Computed values

- GeSe (P3m1): sX-LDA calculated bandgap 0.23 eV [measured: GeSe (orthorhombic, Pnma): band gap 1.16 eV]
- zinc-blende InN: r2SCANh average volume per atom 15.4 A^3/atom [measured: InN (P63mc): volume 15.39 Å³/atom (diffraction)]
- Zn2SSe (I-42d): r2SCAN (remark: without LO-TO splitting) ω_max(Γ) 312 cm⁻¹
- AgSbS (C2/m), at 3 GPa: PET-OMAD-S (machine-learned potential) (remark: doubtful: it relaxed to a cell whose proportions differ from the given one's by over 8%; without LO-TO splitting) ω_max(Γ) 331 cm⁻¹
- Ag2Cu4La (I4/mmm): r2SCAN ρ(300 K) 53.5 μΩ cm
- Hf2SSeTe2 (Imm2): r2SCAN wavenumber of the lowest-lying optical phonon at the Brillouin zone centre (negative if imaginary) 43.18 cm⁻¹
- Na2HgSnSeS3 (P1): r2SCAN ΔEf -0.80 eV per atom
- NbCu2As2 (P-3m1): HSE12s calculated bandgap 0.00 eV
- AgW3 (Pm-3m): SCAN calculated bandgap 0.00 eV
- wurtzite ZnO (P63mc): r2SCAN+D3(BJ) average volume per atom 11.7 A^3/atom [measured: volume 11.90 Å³/atom (293 K, diffraction)]
- Nb3Mn2Fe (P4/mmm): PBEsol speed of sound (shear waves, polycrystal) 3.013 km s⁻¹, elastic Debye temperature θD 419.6 K
- Mo4NbSi (Amm2), ε = +2% along [001], all other strain components zero: PBEsol wavenumber of the lowest-lying optical phonon at the Brillouin zone centre (negative if imaginary) 93.08 cm⁻¹
- GaMg2 (P-62m): PBEsol average volume per atom 19.7 A^3/atom [measured: GaMg2 (P-62c): volume 20.15 Å³/atom (diffraction)]
- Ru2Sc3Si (P4/mmm): HSE06 wavenumber of the lowest-lying optical phonon at the Brillouin zone centre (negative if imaginary) 127.7 cm⁻¹
- sinoite (Si2N2O), biaxially strained by +1.6% in the (100) plane: PBEsol wavenumber of the lowest-lying optical phonon at the Brillouin zone centre (negative if imaginary) 157.5 cm⁻¹, κl,avg (300 K) 72.37 W/(m·K), average lattice thermal conductivity of the isotopically pure crystal at 300 K 73.47 W/(m·K)
- Sb4Se3 (Pnma), 2 GPa: HSE06+D3(BJ) calculated bandgap 1.30 eV
- TaTl2RbO4 (Cm): r2SCAN ΔEf -2.00 eV per atom
- Al4TiY (F-43m), fixed YScAl4 cell: PBEsol EPC constant λ 0.128, electronic mean free path at T = 300 K 11.46 nm
- Mo2TaSi2C5 (P3m1): r2SCAN+SOC density of states N(E) averaged over approximately EF ± 0.2 eV 0.374 states/eV per atom
- rutile SnO2 (P42/mnm): HISS (remark: without LO-TO splitting) ω_max(Γ) 815 cm⁻¹ [measured: highest zone-centre phonon 779.2 cm⁻¹ (rutile, powder, Raman)]
- Y2Ir2In (Immm), +1.5% biaxial strain in the (100) plane: HSE06 calculated bandgap 0.00 eV
- Li2BaGeO4 (I-42m): PBEsol static dielectric constant κ 10.4
- Co4La2SbAs3 (Amm2): PBEsol density of states N(E) averaged over approximately EF ± 0.4 eV 0.707 states/eV per atom, DOS spin polarization near EF -21.42 %, shear modulus (VRH average) 62.78 GPa, aggregate Young's modulus Y (VRH) 159.3 GPa, maximum zone-centre phonon frequency ω_max of the modelled cell 276.6 cm⁻¹, largest local magnetic moment (spin contribution) 0.797 μB
- MgCsSb (P4/nmm): PET-OMat-S+D3(BJ) (machine-learned potential) elastic modulus C44 8.29 GPa, Poisson's ratio (Hill) 0.254, longitudinal sound speed in the polycrystalline material 2.906 km s⁻¹, speed of sound (shear waves, polycrystal) 1.670 km s⁻¹, elastic Debye temperature θD 168.4 K
- AsNO (Cc): r2SCAN average volume per atom 15.0 A^3/atom
- HfCrAg (P4/nmm): HSE06 calculated bandgap 0.00 eV
- Ga3SrSi (I4mm): r2SCAN phonon contribution to the basal-plane electrical resistivity at 300 K 12.57 μΩ cm, phonon-limited resistivity along the c axis at 300 K 72.39 μΩ cm, EPC constant λ 0.377, electronic mean free path at T = 300 K 12.16 nm
- PdV2SrSe8 (P-3): PBEsol ΔEf -0.56 eV per atom
- ZrCaP2 (R-3m): PET-OMAD-S (machine-learned potential) shear modulus (VRH average) 52.61 GPa, aggregate Young's modulus Y (VRH) 130.3 GPa, elastic modulus C11 152.6 GPa, elastic modulus C12 41.26 GPa, elastic modulus C13 56.98 GPa, elastic modulus C33 131.8 GPa
- V3Ta2 (Fmmm): HSE06 calculated bandgap 0.00 eV
- Mn4ZrMg (F-43m): MS0 density of states N(E) averaged over approximately EF ± 0.2 eV 0.992 states/eV per atom
- In5Sr (P6/mmm): rev-vdW-DF2 average volume per atom 28.2 A^3/atom